1. manganese(IV) oxide (MnO2) (space group I4/m), (100) surface: r2SCAN+U surface formation energy 1.02 J/m²
2. zinc blende aluminium arsenide, (110) surface: r2SCAN ionization potential 5.62 eV [measured: AlAs (F-43m): ionisation energy 6 eV]
3. Fe6Ga6Zr (space group Immm), (101) surface: r2SCAN surface formation energy 1.79 J/m²
4. Cr2VO6 (space group P42/mnm), (100) surface: r2SCAN surface formation energy 0.95 J/m²
5. Au3CsK2Sb2 (space group R-3m), (0001) surface: r2SCAN+rVV10 ionization potential 2.94 eV
6. Al4GeO8 (space group C2/m): HSE06 calculated direct band gap 6.01 eV
7. Ba3CrO6 (space group C2/m): HSE06 calculated energy band gap 1.64 eV
8. hexagonal InGaO3 (space group P63/mmc): r2SCAN+rVV10 theoretical density 6.76 g cm⁻³, energy relative to competing phases -6 meV atom⁻¹, cohesion energy 4.88 eV atom⁻¹
9. hexagonal Mn5Si3 (space group P63/mcm): r2SCAN mean atomic volume 12.6 Å³/atom [measured: volume 12.44 Å³/atom (diffraction)]
10. FeLi3O3 (space group Pnma): r2SCAN mean atomic volume 9.8 Å³/atom
11. HfTa3Ga2 (space group Fmm2): r2SCAN, Reuss's bound at 300 K bulk modulus (Reuss bound) at room temperature calculated with r²SCAN 177.4 GPa
12. Sc3InS6 (space group I41/amd): r2SCAN+rVV10 modulus of rigidity (G) 26 GPa, Young's modulus E 70 GPa